Li3FeO4 [P2/c]; r2SCAN+U; crystal density: 3.57 g/cm3; decomposition energy (negative if stable): -17 meV/atom
Hf2VAu [P4/nmm, No. 129]; r²SCAN; largest site-resolved magnetic moment: 1.48 Bohr magnetons; μ_0M: 0.00 T; unsigned degree of spin polarisation at E_F: 0.00 %
Mg3ZrO5 [C2/m, No. 12]; r²SCAN; V/N: 9.8 Å3/atom
Ta6Si [Cmmm, No. 65]; the learned potential PET-MAD, at its own relaxed structure and not DFT's; V_0 (MLIP-relaxed structure): 17.54 Å3/atom; formation energy ΔE_f with structures relaxed and evaluated by a machine-learned interatomic potential: -0.125 eV/atom; energy relative to competing phases from a machine-learning potential at its own optimized geometries: 144 meV/atom
Ba4Ag2PbBi2Po2Te4 [R-3m, No. 166]; r2SCAN+rVV10; bulk modulus B: 36 GPa
Bi2FePdO6 [P-1, No. 2]; r2SCAN+U+rVV10; largest site-resolved magnetic moment: 3.91 Bohr magnetons; μ_0M: 0.00 T; magnetic energy difference ΔE = E_other − E_FM (lowest-energy other order): -1 meV per magnetic atom
B2 ScPt; r²SCAN; crystal density: 11.25 g/cm3; E_coh: 6.15 eV/atom; D(E_F): 0.542 per eV per atom
Co2MnWO6 [R3, No. 146]; r2SCAN+U; net magnetic moment μ: 0.00 μB per atom
CoNi7 [P-6m2, No. 187], double counting: fixed, bands: r2scan, kelvin: 600; r2SCAN+DMFT at 600 K with a fixed double counting, paramagnetic; computed paramagnetic-phase band gap from dynamical mean-field theory: 0.0 eV; largest long-lived local moment along one axis in paramagnetic DMFT: 1.10 Bohr magnetons; largest DMFT instantaneous local moment m_inst along the spin quantisation axis: 1.68 Bohr magnetons
ponomarevite (K4Cu4OCl10); r2SCAN+U; V/N: 24.9 Å3/atom [observed: volume 24.91 Å³/atom (diffraction)]
Bi2S5 [P63/mmc]; r2SCAN+rVV10; heat of formation: -0.06 eV/atom
HgReCl6 (02-21) surface [R-3, No. 148]; r2SCAN+rVV10 (remark: may be polar); γ_surf: 0.36 J/m^2
VO2 [Pca21, No. 29]; r2SCAN+U; modulus of rigidity (G): 104 GPa; E: 271 GPa
Ca2Al2O5 [Ima2]; r²SCAN; modulus of rigidity (G): 85 GPa; E: 217 GPa
FeSbO3 [R-3, No. 148]; r2SCAN+U+rVV10; largest site-resolved magnetic moment: 4.01 Bohr magnetons; μ_0M: 0.00 T; magnetic energy difference ΔE = E_other − E_FM (lowest-energy other order): -10.9 meV per magnetic atom
NaAg3Hf2O6 [P6322]; r²SCAN; crystal density: 7.58 g/cm3; E_coh: 5.49 eV/atom
CsZnSb [P63/mmc, No. 194]; r2SCAN+rVV10; bulk modulus B: 29 GPa
NaVSe2 [R-3m, No. 166]; HSE06; computed minimum direct energy gap: 0.82 eV
Ni3Si2 [P21/m, No. 11]; r²SCAN; net magnetic moment μ: 0.00 μB per atom
ordered Mg0.5Zn0.5MoN2 [R3m, No. 160]; r²SCAN; computed electronic band gap: 0.13 eV
Ni2MnTiO6 (01-12) surface [R3, No. 146]; r2SCAN+U; γ_surf: 1.35 J/m^2
SnGeS3 [P21/c, No. 14]; rev-vdW-DF2; heat of formation: -0.43 eV/atom
LiTaWN4 [P-1, No. 2]; r²SCAN; heat of formation: -0.85 eV/atom
PbCd5O2(OH)6F4 [P1, No. 1]; r2SCAN+rVV10; bulk modulus B: 99 GPa
Cu7In6TiO14 [R-3, No. 148], double counting: following, bands: pbesol, kelvin: 600; PBEsol+DMFT at 600 K, paramagnetic; computed paramagnetic-phase band gap from dynamical mean-field theory: 0.4 eV; largest long-lived local moment along one axis in paramagnetic DMFT: 0.96 Bohr magnetons; largest DMFT instantaneous local moment m_inst along the spin quantisation axis: 1.35 Bohr magnetons
Nowotny–Juza LiCdP; r²SCAN; r2SCAN electronic dielectric constant: 9.23
Co6NiPt [Fm-3m], double counting: fixed, bands: pbesol, kelvin: 600; PBEsol+DMFT at 600 K with a fixed double counting, paramagnetic; computed paramagnetic-phase band gap from dynamical mean-field theory: 0.0 eV; DMFT mass enhancement 1/Z: 2.46; DMFT Sommerfeld coefficient per mole of formula units: 143.2 mJ/(mol K²); largest long-lived local moment along one axis in paramagnetic DMFT: 0.94 Bohr magnetons; largest DMFT instantaneous local moment m_inst along the spin quantisation axis: 1.67 Bohr magnetons
LaPd6Si3 [Cmcm, No. 63]; r²SCAN; computed electronic band gap: 0.00 eV
Sr2CoTeSe5 [I-4m2]; r²SCAN; crystal density: 5.34 g/cm3; decomposition energy (negative if stable): 171 meV/atom; E_coh: 3.58 eV/atom; D(E_F): 0.35 per eV per atom
NiTiTe2 [P-3m1, No. 164]; r2SCAN+rVV10; modulus of rigidity (G): 49 GPa; E: 115 GPa
CuO [Cccm, No. 66]; r2SCANh; computed electronic band gap: 1.76 eV
Co2Zn [P-3m1, No. 164]; r2SCAN+rVV10; V/N: 11.4 Å3/atom